First-principles data

## gamma''-NbNi3 (I4/mmm)
HSE06 results
volume per atom: 11.9 Å3/atom
measured: volume 12.14 Å³/atom (diffraction)

## hexagonal BaSi2 (P6/mmm), -3% biaxial strain in the (11-20) plane
rSCAN results
electronic DOS in a window of about ±0.2 eV centered on the Fermi energy: 0.533 states/eV per atom
mean magnitude of the group velocity on the Fermi surface: 5.829 10⁵ m/s

## orthorhombic Ca2ZnNi2 (Immm), +1.6% biaxial strain in the (100) plane, other dimensions held
PBEsol results
lowest optical phonon frequency at Γ (imaginary shown as negative): 107.7 cm^-1

## tetragonal MnFeGa (I4mm)
r2SCAN results
remark: doubtful
stiffness matrix element C11: 14.22 GPa
stiffness matrix element C12: 260.9 GPa
stiffness matrix element C13: 84.83 GPa
stiffness matrix element C33: 136.4 GPa
stiffness matrix element C44: 40.83 GPa

## trigonal CsPbIrH6 (P3m1), on the lattice of RbPbIrH6
PBEsol results
lowest optical phonon frequency at Γ (imaginary shown as negative): 46.31 cm^-1
ε∞ (isotropic average): 5.740
orientationally averaged refractive index in the long-wavelength limit: 2.396
signed birefringence (nε − nω): -0.482

## orthorhombic BeAg2I2Br2 (Fmm2)
LDA results
remark: doubtful
direction-averaged hole mass mh (harmonic mean): 0.998 m0

## tetragonal Sc4BiSb3Te4 (I4mm)
PET-OMat-S (machine-learned potential) results
Voigt–Reuss–Hill shear modulus: 27.51 GPa
Hill Young's modulus EH: 69.89 GPa
stiffness matrix element C11: 126.7 GPa
stiffness matrix element C12: 15.23 GPa
stiffness matrix element C13: 21.25 GPa
stiffness matrix element C33: 91.21 GPa

## monoclinic Mg6IrRh2Cu3 (C2/m), at 6 GPa
r2SCAN results
lowest optical phonon frequency at Γ (imaginary shown as negative): 62.73 cm^-1

## monoclinic BaWAs3 (C2/m)
LDA results
electronic DOS in a window of about ±0.2 eV centered on the Fermi energy: 0.416 states/eV per atom

## KLaS2 (R-3m), +3% uniaxial strain along [1-100]
HSE06 results
remark: without LO-TO splitting
maximum zone-center phonon frequency (no LO-TO splitting): 240 cm^-1

## hexagonal Ti2S (P63/mmc)
mBEEF results
volume per atom: 15.9 Å3/atom
measured: Ti2S (Pnnm): volume 14.72 Å³/atom (diffraction)

## hexagonal Zr2W3N5 (P-6m2)
PET-MAD-S 1.6 (machine-learned potential) results
volume per atom: 10.9 Å3/atom